According to GFN1-xTB (tight binding), 6H-SiC (external pressure of 2.5 GPa) has a volume per atom of 11.2 A^3/atom. As measured, SiC (6-layer polytype, P63mc) at ambient pressure has a volume of 10.36 Å³/atom (diffraction). According to LDA, monoclinic MoAl7 [P2/m, monoclinic] has a volume per atom of 15.4 A^3/atom. According to GGA-PBEsol, tetragonal CuGaAl [P4/nmm, tetragonal] has a volume per atom of 15.6 A^3/atom. According to SOGGA, cubic LaN [I-43m, cubic] has a volume per atom of 27.4 A^3/atom. Experiment gives LaN (Fm-3m) a volume of 18.50 Å³/atom (diffraction). At the SevenNet-l3i5 (machine-learned potential) level, tetragonal CuHg2GaSe4 [I-4, tetragonal] shows a volume per atom of 26.5 A^3/atom. At the PET-OMat-S (machine-learned potential) level, cubic RbNbF3 [Pm-3m, cubic] shows a volume per atom of 17.9 A^3/atom. At the r²SCAN level, pirquitasite (Ag2ZnSnS4) [I-4, tetragonal] (external pressure of 2 GPa) shows a volume per atom of 22.3 A^3/atom. According to GGA-PBEsol, HfNb2TaN4 [P3m1] has a volume per atom of 10.7 A^3/atom. At the OFR2 level, orthorhombic Mg2CdZnSe4 [Amm2, orthorhombic] shows a volume per atom of 25.4 A^3/atom. At the GGA-PBEsol level, monoclinic Au2Mn [C2/m, monoclinic] shows a volume per atom of 16.0 A^3/atom. According to GGA-PBEsol, Na3As-type Li3P (external pressure of 3 GPa) has a volume per atom of 13.7 A^3/atom. Experiment gives Li3P (P63/mmc) at ambient pressure a volume of 14.63 Å³/atom (167 K, diffraction). At the mBEEF level, Rb2CaSnO4 [P2/m] shows a volume per atom of 16.4 A^3/atom. According to r²SCAN, KSnF3 [P21/m] has a volume per atom of 19.7 A^3/atom. When KSnF3 (P-1) is measured, the volume is 19.00 Å³/atom (293 K, diffraction). According to r2SCAN+D3(BJ), Pt3TeSSe4 [P3m1] (+2% biaxial strain in the (0001) plane) has a volume per atom of 21.1 A^3/atom. At the LDA level, tetragonal GeSi5 [I-4m2, tetragonal] shows a volume per atom of 20.1 A^3/atom. According to MACE-MPA-0 (machine-learned potential), cubic MnGa [P213, cubic] (external pressure of 15 GPa) has a volume per atom of 12.9 A^3/atom.